formula, symmetry, system, functional, remark, result, measured
Ag1 Nb1 O7 Se2, Cmcm, "Te dopant on a Se site, 1 in every 8 substituted", HSE06+D3(BJ), -, computed widest gap near the Fermi level 2.894 eV; computed gap between filled and empty levels 2.894 eV, "undoped Ag1 Nb1 O7 Se2 (Cmcm): band gap = 3.12 eV (powder, 295 K, diffuse reflectance)"
Mg2CdSe3, Cc, "As substituting for Se (site 3 of 3), 5.56% As", PBEsol, -, computed widest gap near the Fermi level 1.263 eV; computed gap between filled and empty levels 0.000 eV, -
BiTaO4, P-1, -, HISS, -, computed widest gap near the Fermi level 4.667 eV; computed gap between filled and empty levels 4.667 eV, "band gap = 3.06 eV (powder, UV-vis diffuse reflectance)"
Cs1 F4 Mn1, P4/n, "Ni dopant on a Mn site, 1 in every 4 substituted", HISS, -, computed widest gap near the Fermi level 3.579 eV; computed gap between filled and empty levels 3.579 eV; net spin moment of the cell 13 μB; largest spin moment on one atom 3.451 μB, -
nickel(II) orthosilicate (Ni2SiO4), Fd-3m, "Ca dopant on a Ni site, 1 in every 16 substituted", HSE06, -, computed widest gap near the Fermi level 4.563 eV; computed gap between filled and empty levels 4.563 eV; net spin moment of the cell 30 μB; largest spin moment on one atom 1.745 μB, -
MgHgZn2Se4, Cm, "Ga substituting for Hg, 1 in 4", LDA, -, computed widest gap near the Fermi level 0.367 eV; computed gap between filled and empty levels 0.000 eV, -
O7 P1 Sn2 Sr4, Cmm2, dopants far apart, HSE06, -, computed widest gap near the Fermi level 1.477 eV; computed gap between filled and empty levels 0.000 eV; net spin moment of the cell 2 μB; largest spin moment on one atom 0.351 μB, -
Ag2 Rb2 Se1 Te1, P-6m2, "neutral Ag-on-Te antisite, 24-atom host supercell", TM, doubtful, computed widest gap near the Fermi level 0.707 eV, -
stannite AZTS, -, "Pt dopant on an Ag site, 1 in every 8 substituted", HSE06, -, computed widest gap near the Fermi level 0.243 eV; computed gap between filled and empty levels 0.000 eV, -
Ba1 Ca1 S3 Zn1, Cmcm, -, HSEsol, -, computed widest gap near the Fermi level 3.032 eV; computed gap between filled and empty levels 3.032 eV, -
Be2 Cl3 I1, Cm, "neutral I-on-Cl antisite (site 2 of 3), 36-atom host supercell", HSE06+D3, -, computed widest gap near the Fermi level 6.214 eV; computed gap between filled and empty levels 6.214 eV, -
B1 H1 O4 Zn2, P21, "Si dopant on a B site, 12.5% Si-doped", PBEsol, -, computed widest gap near the Fermi level 1.802 eV; computed gap between filled and empty levels 0.642 eV, "undoped B1 H1 O4 Zn2 (P21): band gap = 5.33 eV (powder, 295 K, diffuse reflectance)"
Al3 As5 In3 P1, Pm, "Si dopant on an As site (site 3 of 5), 1 in every 10 substituted", GAM, "doubtful: the moment doesn't fit the electron count, so bands are partly filled on this k-mesh", computed widest gap near the Fermi level 0.554 eV; computed gap between filled and empty levels 0.000 eV, -
Ca4NAsTe, Cmcm, -, BEEF-vdW, -, computed widest gap near the Fermi level 0.826 eV; computed gap between filled and empty levels 0.826 eV, -
Bi1 Ga1 Pd2 Ti2, I-42d, -, RS-DDH, -, computed widest gap near the Fermi level 0.597 eV; computed gap between filled and empty levels 0.597 eV, -
cinnabar-type CdTe, P3121, -, HSE06, -, computed widest gap near the Fermi level 0.860 eV; computed gap between filled and empty levels 0.860 eV, CdTe (phase not stated): band gap = 1.5 eV (bulk crystal)
cadmium silicon diphosphide (CdSiP2), I-42d, -, DD-PBE0, -, computed widest gap near the Fermi level 1.890 eV; computed gap between filled and empty levels 1.890 eV, band gap = 2.2 eV
CdP2, Pna21, -, LDA, -, computed widest gap near the Fermi level 1.332 eV; computed gap between filled and empty levels 1.332 eV, "CdP2 (P43212): band gap = 2.06 eV (single crystal, 300 K)"
Mg2ZnSSe2, Cmc21, "Cd substituting for Zn, 1 in 8", HSE06, -, computed widest gap near the Fermi level 3.437 eV; computed gap between filled and empty levels 3.437 eV, -
Cd1 S2 Zn1, I-4m2, -, DD-RSH-CAM, -, computed widest gap near the Fermi level 3.090 eV; computed gap between filled and empty levels 3.090 eV, -
LiHSe, Cc, "As substituting for Se, 1 in 24", vdW-DF2, doubtful, computed widest gap near the Fermi level 1.571 eV, -
Cd1 Ge1 K2 O4, I-4, "In dopant on a Ge site, 1 in every 4 substituted", r2SCAN, -, computed widest gap near the Fermi level 2.422 eV; computed gap between filled and empty levels 0.198 eV, -
alpha-B, R-3m, "Li substituting for B (6-fold site), 1 in 48", HISS, -, computed widest gap near the Fermi level 0.992 eV; computed gap between filled and empty levels 0.992 eV, undoped B (phase not stated): band gap = 1.5 eV (300 K)
orthorhombic-II hafnium dioxide, -, "Fe dopant on a Hf site, 1 in every 8 substituted", HSE06, doubtful, computed widest gap near the Fermi level 2.659 eV, undoped HfO2 (phase not stated): band gap = 5.5 eV (approximate)
PtBr2I2, C2/m, -, TASK, -, computed widest gap near the Fermi level 0.714 eV; computed gap between filled and empty levels 0.714 eV, -
Ba2 Si1 Te4, P21/m, "La dopant on a Ba site (site 2 of 2), 1 in every 8 substituted", HSE06, doubtful: this method may have relaxed the cell to another structure than the given one, computed widest gap near the Fermi level 1.185 eV, -
silver aluminum oxide (AgAlO2), P63/mmc, -, HSE06, -, computed widest gap near the Fermi level 2.863 eV; computed gap between filled and empty levels 2.863 eV, "AgAlO2 (Pna21): optical gap = 2.8 eV (give or take 0.1, at an unstated temperature, by diffuse reflectance, on a powder)"
InYAl2N4, P3m1, "O substituting for N (next to 3 In and 1 Y), under +3% of biaxial strain in the (0001) plane (on the ordered crystal's own axes), 25% O", PBEsol, -, computed widest gap near the Fermi level 0.215 eV; computed gap between filled and empty levels 0.000 eV, -
Cd1 Pb1 Se1 Te1, P1, -, vdW-DF-C09, -, computed widest gap near the Fermi level 0.319 eV; computed gap between filled and empty levels 0.319 eV, -
As1 Bi3 S6, Cmc21, -, PBEsol, -, computed widest gap near the Fermi level 1.132 eV; computed gap between filled and empty levels 1.132 eV, -
Ba2SrCaO4, P2/m, -, DSH, -, computed widest gap near the Fermi level 5.151 eV; computed gap between filled and empty levels 5.151 eV, -
CsRbPdS2, Imm2, -, r2SCAN, -, computed widest gap near the Fermi level 1.288 eV; computed gap between filled and empty levels 1.288 eV, -